{"compound": "K2TeI2Br2", "space_group": "Fmmm", "method": "PET-MAD-S 1.6 (machine-learned potential)", "Hill shear modulus [GPa]": 5.20, "Hill Young's modulus EH [GPa]": 13.51, "max. Γ phonon freq. (computed cell) [1/cm]": 157.8, "ΔH_mix relative to K2TeI4 (I4/mmm) and K2TeBr4 (I4/mmm) [meV atom⁻¹]": -4.381, "Poisson's ratio (Voigt–Reuss–Hill average)": 0.299, "longitudinal wave velocity of the polycrystalline aggregate [km s⁻¹]": 2.206}
{"compound": "Ba2MgF6", "space_group": "I4/mmm", "method": "WC", "remark": "doubtful", "hole conductivity effective mass (directional harmonic mean) [m₀]": 2.474}
{"compound": "CoPt3", "space_group": "Pm-3m, No. 221", "system": "Fe_Co, sublattice concentration 1/8", "method": "PBEsol", "DOS within ~0.4 eV of EF [states/eV per atom]": 1.287, "DOS spin polarization near EF [%]": -43.63, "M_tot per cell [Bohr magnetons]": 22.99, "maximum atom-resolved spin moment [Bohr magnetons]": 3.135}
{"compound": "Ta2Nb4As3P3", "space_group": "P1, No. 1", "method": "HSE06", "DOS within ~0.4 eV of EF [states/eV per atom]": 0.138}
{"compound": "MnPd2Ga", "space_group": "I4/mmm, No. 139", "system": "(100)-oriented surface, 4.0 Å thick film", "method": "r2SCAN", "net magnetic moment μ [μB/atom]": 1.17}
{"compound": "NiZn2Al6", "space_group": "P-62m, No. 189", "system": "(10-10)-oriented surface, 6.0 Å thick film", "method": "HSE06", "calculated VBM–CBM gap [eV]": 0.00}
{"compound": "Ca2Pd3Sb2", "space_group": "C2/m, No. 12", "system": "(100)-oriented surface, 14.9 Å thick film", "method": "HISS", "remark": "doubtful: it includes the strain energy of another functional's geometry", "E_surf [J/m2]": 0.75}
{"compound": "CuBS2", "space_group": "P21, No. 4", "method": "HSE06", "calculated VBM–CBM gap [eV]": 2.04, "measured": "CuBS2 (I-42d): optical gap = 3.61 eV (at an unstated temperature, by diffuse reflectance, on a powder)"}